Compound, Space group, Case, Theory, Remark, Result, measured
MnNaAsO4, "I-4, No. 82", -, DFT-r2SCAN, -, mean electron effective mass 0.43 electron masses, -
Sn2Ge3Se5, "Immm, No. 71", (001) in-plane biaxial strain of -1.5%, vdW-DF2, doubtful: so small a gap may close between the k-points, calculated band gap 0.1 eV, "Sn0.40Ge0.60Se (Pnma): band gap 1.05 eV (nanostructure, diffuse reflectance)"